Within r2SCAN, lunar caustic (R-3c) is found to have a computed band gap Eg of 0.00 eV.

In2GaAl2P3Sb2 (Cm) was studied in MACE-MPA-0 (machine-learned potential), where its longitudinal wave velocity of the polycrystalline aggregate equals 4.890 km/s, its polycrystalline transverse sound velocity equals 2.586 km/s and its Debye temperature from elastic wave velocities equals 290.4 K.

Ti4MoWC4 (Pm) was studied in r2SCAN, where its length of lattice vector a equals 5.261 Å, its cell length b equals 3.038 Å, its c-axis length equals 7.476 Å, its mass density equals 7.426 g/cm³, its average nearest-neighbor distance equals 2.110 Å and its lattice parameter β (conventional cell) equals 103.6 deg.

Within HSE06, Mg2SiGeAs4 (I-4) (remark: doubtful) is found to have a conduction-band effective mass of 0.56 m_0.

Sc2InAl2N5 (C2/m) ((001) in-plane biaxial strain of +1%) was studied in HISS, where its computed band gap Eg equals 3.59 eV.

Si3C (P-4m2) ((001) in-plane biaxial strain of -0.8%) was studied in M06-SX, where its computed band gap Eg equals 0.00 eV.

cinnabar (mercury(II) sulfide) (P3_221) was studied in r2SCAN+D3(BJ), where its c-axis length equals 9.556 Å, its mass density equals 8.000 g/cm³, its average nearest-neighbor distance equals 2.388 Å, its distance from mercury to the closest atom in its first coordination shell equals 2.388 Å and its longest center-to-vertex distance in the Hg coordination polyhedron equals 2.388 Å. As measured, it has a = 4.145, c = 9.496 Å and a density of 8.09 g/cm³ (red, 298 K).

Within r2SCAN, wolfram (Im-3m) is found to have an electron-phonon coupling strength λ of 0.254 and a 300 K electron mean free path of 19.50 nm. When it is measured, the electron–phonon coupling constant is 0.28 (by McMillan's formula).